First-principles data

Calculations on RaSrO2 in R-3m with r2SCAN yield a highest phonon frequency at q = 0 for the cell used in the calculation of 402.8 cm⁻¹. With LDA, we obtain for CrMn2Ga in Fm-3m (+2.4% biaxial strain in the (001) plane) a density of states N(E) averaged over approximately EF ± 0.2 eV of 1.063 states/eV per atom, a Fermi velocity averaged over the Fermi surface of 2.441 10⁵ m/s, a spin polarization near the Fermi level of -40.23 % and a maximum local spin moment of 3.181 μ_B. Calculations on NbRuAl in P-6m2 with rMS-RPBEl yield a density of states N(E) averaged over approximately EF ± 0.2 eV of 0.849 states/eV per atom and a Fermi velocity averaged over the Fermi surface of 4.005 10⁵ m/s. With PET-MAD-S 1.6 (machine-learned potential), we obtain for scheelite-type strontium molybdate(VI) in I41/a (+0.75% biaxial strain in the (001) plane) an average volume per atom of 14.7 Å³/atom. Measurements on unstrained SrMoO4 (I41/a) find a volume of 14.55 Å³/atom (diffraction). Calculations on Ga2AlNSb2 in P3m1 with LDA yield an average volume per atom of 22.2 Å³/atom. With r2SCAN, we obtain for ordered PbSnSeS0.5Te0.5 in Cm (+1% biaxial strain in the (001) plane) an average volume per atom of 29.4 Å³/atom. With PET-MAD-S 1.6 (machine-learned potential), we obtain for LaCdSi2 in P-3m1 an average volume per atom of 23.4 Å³/atom. With PBEsol, we obtain for Zn2GeTe4 in I-42m (-1.5% uniaxial strain along [100]) a lowest ω_opt(Γ) (< 0 if imaginary) of 52.51 cm⁻¹. With HSE12, we obtain for La6InAgZn4 in I4/mmm (+1.2% uniaxial strain along [001]) a density of states N(E) averaged over approximately EF ± 0.4 eV of 0.750 states/eV per atom. Calculations on CdBeSSe in Pmn21 (+0.8% biaxial strain in the (001) plane) with r2SCAN yield a calculated direct band gap of 2.465 eV. With AM05, we obtain for BaPb2V6O18 in C2 (+3% shear strain between [001] and [010]) a calculated direct band gap of 2.743 eV. Calculations on CaAg2In in Fm-3m with r2SCAN yield a lowest ω_opt(Γ) (< 0 if imaginary) of 67.53 cm⁻¹. Calculations on HfAuCu4 in F-43m (at 8 GPa) with MS-B86bl yield a density of states N(E) averaged over approximately EF ± 0.2 eV of 0.511 states/eV per atom. With WC, we obtain for Pd6GeSi2 in P-62m a density of states N(E) averaged over approximately EF ± 0.2 eV of 0.199 states/eV per atom. Calculations on Ti4Zn in I4/mmm with optB88-vdW yield a density of states N(E) averaged over approximately EF ± 0.4 eV of 1.300 states/eV per atom. With HSE06, we obtain for PbGe2Si5 in I-42m a lowest ω_opt(Γ) (< 0 if imaginary) of 80.62 cm⁻¹.